How well do first-principles methods describe Pb2PtO4 (Pbam)?

Volume: calculated: DFT-r2SCAN 16.51 Å³/atom; r²SCAN+rVV10 15.74 Å³/atom; r²SCANh 16.48 Å³/atom | measured: 16.30 Å³/atom (diffraction)